Simulation summary

r²SCAN run on sinoite (Si2N2O), neutral vacancy on the silicon sublattice, 30-atom host supercell finished: theoretical maximum gap around the Fermi energy = 4.021 eV, theoretical E_gap (HOMO-LUMO) = 0.939 eV
PBE run on YIn3N4 (Pm-3m), oxygen substituting for nitrogen (next to 4 In and 2 Y), 1 of 16 replaced finished: substitutional energy = -3.3 eV
PBE run on In3Ga2PAs4 (R3m), (11-20) surface, 4.2 Å film finished: surface energy γ = 0.4 J m⁻²
PBE run on W2MoSi6 (C222), vanadium substituting for molybdenum, 1 of 4 replaced (remark: doubtful: it includes the strain energy of another functional's geometry) finished: substitutional energy = -0.3 eV
PBE run on VW2NbS8 (Pmm2), neutral vacancy on the sulfur sublattice (site 4 of 4), 24-atom host supercell finished: average DOS within approximately ±0.4 eV of the Fermi level = 0.232 states/eV per atom, largest single-site spin moment (m_max) = 0.000 μB
PBE run on W3Ge2Si4 (Fmm2), neutral W vacancy (next to 2 Ge and 8 Si), 27-atom cell, from the pure elements finished: defect formation energy = 2.7 eV
PBE0@PBE run on (100) GaAlWO6 surface (P-42_1m), film thickness 6.9 Å finished: theoretical min. direct gap = 4.654 eV
LDA run on Sr2ZrTiO6 (I4/m), (100) surface, 11.2 Å film finished: conduction band minimum below the vacuum level = 3.5 eV
PBE run on (010) ordered Zr0.5Ti0.5Si surface (P2_1/m), film thickness 3.7 Å finished: average DOS within approximately ±0.2 eV of the Fermi level = 0.717 states/eV per atom
r2SCAN+rVV10 run on (110) ordered MgS0.5Se0.5 surface (P4/mmm), film thickness 5.3 Å finished: theoretical min. direct gap = 3.511 eV
PBE run on InSb (P3m1), neutral vacancy on the indium sublattice, 36-atom host supercell (remark: doubtful: the moment doesn't fit the electron count, so bands are partly filled on this k-mesh) finished: net magnetic moment of the simulation cell (spin only) = 0.604 μB, largest single-site spin moment (m_max) = 0.035 μB
PBEsol run on LiCrTiO4 (Imma), neutral vacancy on the chromium sublattice, 28-atom cell, chemical potentials of the pure elements finished: defect formation energy = 4.4 eV
PBE run on Al2B3N5 (C2), (100) surface, 6.3 Å film (remark: doubtful: it includes the strain energy of another functional's geometry) finished: surface energy γ = 2.2 J m⁻²
PBE run on V2MoO8, 2D sheet (remark: doubtful) finished: ionization potential (IP) = 8.4 eV
r²SCAN run on Sc2Ge4TaNbO16 (C2) (remark: doubtful: it includes the strain energy of another functional's geometry) finished: formation energy = -2.6 eV atom⁻¹
PBEsol run on diaspore (HAlO2) (Pnma), (110) surface, 5.5 Å film (remark: doubtful: the cells may differ in a second way, such as a distortion that only some of them made, so their differences needn't come from the stated change) finished: ionization potential (IP) = 7.0 eV
r²SCAN run on MgCu2 (Fd-3m), neutral O interstitial, 24-atom cell finished: average DOS within approximately ±0.4 eV of the Fermi level = 0.307 states/eV per atom
SevenNet-l3i5 (machine-learned potential) run on TiVO4 (P-42_1m) finished: Voigt–Reuss–Hill shear modulus = 80.48 GPa, VRH-averaged elastic modulus E = 215.1 GPa, C11 = 262.4 GPa, C12 = 180.9 GPa, C13 = 184.9 GPa, C33 = 370.4 GPa
PBEsol run on (100) Au2SnTe3 surface (Imm2), film thickness 4.6 Å finished: work function Φ = 4.8 eV
MACE-MPA-0 (machine-learned potential) run on (11-20) GaBP2 surface (P3m1), film thickness 7.0 Å finished: surface energy γ = 0.4 J m⁻²
SevenNet-0+D3(BJ) (machine-learned potential) run on MgSiO3 (C2/m) (remark: without LO-TO splitting) finished: highest Γ-point phonon frequency = 1025 cm⁻¹ [measured: MgSiO3 (R-3): highest zone-centre phonon = 802 cm⁻¹ (powder, 293 K, Raman spectroscopy)]
PBE run on KNaTaNbO6 (R3m) finished: mean atomic volume = 13 A^3/atom
PBEsol run on ZrPtSi (Pnma) (remark: doubtful: it includes the strain energy of another functional's geometry) finished: formation energy = -1.2 eV atom⁻¹
PBE run on Mg4SnSi3N8 (C2) finished: unit cell dimension a = 6.646 Å, cell length b = 8.403 Å, cell length c = 6.655 Å
PET-MAD-S 1.6 (machine-learned potential) run on AlCu (P-1), lead substituting for aluminum (next to 5 Al and 6 Cu), 1 of 15 replaced finished: substitutional energy = 1.6 eV
LDA run on Sc2YInO6 (R3) finished: ⟨ε∞⟩ = 4.671, n∞ (orientational average) = 2.161, optical anisotropy Δn (ne − no) = -0.083
PBE run on (11-20) InAu2BiSb2 surface (R3m), film thickness 9.3 Å finished: mean nearest-neighbour distance = 2.791 Å, height difference between the highest and lowest nuclei in the film = 7.280 Å, shortest interatomic distance d_min = 2.679 Å
r2SCAN+D3(BJ)-ATM run on (11-20) ilmenite-type MgSnO3 surface, film thickness 5.3 Å finished: ionization potential (IP) = 7.1 eV
PBEsol run on GaAl4PAs4 (R3m), Ge substituting for As (site 2 of 4), 1 in 16 (remark: doubtful: it includes the strain energy of another functional's geometry) finished: substitutional energy = 1.3 eV
PBE run on MgO, arsenic substituting for oxygen, 1 of 16 replaced finished: net magnetic moment of the simulation cell (spin only) = 1 μB, largest single-site spin moment (m_max) = 0.777 μB
PBE+D3(BJ) run on Al4TeSSe2 (P3m1) finished: electron band mass = 0.45 m_0
PBE run on RhCo (P-6m2) finished: lowest zone-center optical phonon frequency (negative if imaginary) = 150.3 cm⁻¹